Simulation summary

Calculations on InTiNbN4 (Ima2, #46) with r²SCAN yield a low-frequency dielectric constant of 30.0. With rev-vdW-DF2, we obtain for LiNb2O4H (R-3m, #166) a theoretical density of 5.67 g/cm^3 and an energy above the lowest-energy combination of other phases of 14 meV atom⁻¹. With r²SCAN, we obtain for Nb3Co3Ni17P6 (R3m, #160) a net transport spin polarization along the majority-spin direction of 0.0 %, a smallest principal value of the plasma frequency tensor of 1.21 eV, a largest principal plasma frequency of 1.38 eV, a ρ × λ of 37.1 10⁻¹⁶ Ω m², a resistivity × electron MFP, best axis of 34.1 10⁻¹⁶ Ω m² and a ρλ figure of merit along the least favorable axis of 44.8 10⁻¹⁶ Ω m². Calculations on YAu2Cl7 (P1, #1) with HSE06 yield a calculated smallest direct gap of 1.91 eV. With r²SCAN, we obtain for Mg3Al3C3N (P3m1) a theoretical density of 2.96 g/cm^3 and a cohesion energy of 4.68 eV atom⁻¹. With r²SCAN, we obtain for LiScF4 (I41/a) a high-frequency relative permittivity of 2.44, a lowest Γ-point optical vibrational wavenumber of 157 cm^-1, a wavenumber of the highest vibrational mode at the Brillouin zone center with TO–LO splitting of 649 cm^-1 and an average frequency ω_avg of the polar lattice vibrations of 220 cm^-1. Calculations on calcium subnitride (Ca2N) (R-3m, #166) with r²SCAN, for the best-conducting or the mean polarisation yield a photon energy at which the interband ε2 reaches 1 for the best-conducting or the mean polarization of 1.94 eV and a lowest plasmon energy (best-conducting or mean polarization) of 1.47 eV. With PBE, we obtain for TaNi4 (I4/m) an atomic volume of 12.1 Å³/atom. With r²SCAN, we obtain for LiGa3 (Pm-3m, #221) a net magnetization of 0.00 μ_B/atom. With PBEsol, fully quasi-harmonic, we obtain for Sr2TiNbO6 (I4/m, #87) a mean linear thermal expansion coefficient at 300 K (full QHA, PBEsol) of 10.4 ×10⁻⁶ K⁻¹. Calculations on Sr8Al12O21Te2 (Pm, #6) with r²SCAN yield a theoretical density of 3.37 g/cm^3 and a cohesion energy of 5.84 eV atom⁻¹. With r²SCAN+rVV10, we obtain for LaBiO2Se (P4/mmm, #123) an atomic volume of 19.4 Å³/atom. Calculations on Zn3AlAsTe3 (R3m, #160) with r²SCAN+rVV10 yield a net magnetization of 0.00 μ_B/atom. Calculations on trirutile-type magnesium bismuthate with HSE06 yield a calculated Eg of 1.04 eV. When it is measured, the band gap is 1.8 eV (powder, optical band gap). Calculations on B2 CuBe (wavelength: 800, thickness: 10) with PBE yield a b* (yellowness/blueness) of 21, a chroma in the L*a*b* color space of 23, a solar absorptivity of a planar surface of 12 %, a visible light transmittance of a 10 nm thick film of 64 % and a width of the photon-energy interval showing hyperbolic behaviour of 0.00 eV. Calculations on Ta3Sb2 (R-3m) with r²SCAN yield a formation energy per atom of -0.09 eV atom⁻¹. Calculations on Sb2(AsO4)(PO4) (P2_1/m, #11) with r²SCAN, averaged at 300 K yield an average hole effective mass of 1.07 m_e. With HSE06+D3, we obtain for Te2Se (R3m, #160) a net magnetization of 0.00 μ_B/atom. Calculations on Li6Zr4S11 (P-1, #2) with HSE06 yield a calculated Eg of 1.81 eV. Calculations on LiBeBO3 (Cc, #9) with HSE06 yield a calculated Eg of 8.49 eV. Calculations on Y2CdGe2 (P4/mbm) with r²SCAN yield a theoretical density of 6.47 g/cm^3, an energy above the lowest-energy combination of other phases of -38 meV atom⁻¹, a cohesion energy of 4.24 eV atom⁻¹ and a D(EF) of 0.29 per eV per atom. Calculations on silver iron disulfide (AgFeS2) (I-42d, #122) with r²SCAN yield a net magnetization of 0.00 μ_B/atom. Calculations on LuAgS2 (I4_1md, #109) with r²SCAN+rVV10 yield a formation energy per atom of -1.50 eV atom⁻¹. With HSE06, we obtain for Sn2Ta2O7 (Cc) a calculated Eg of 2.45 eV.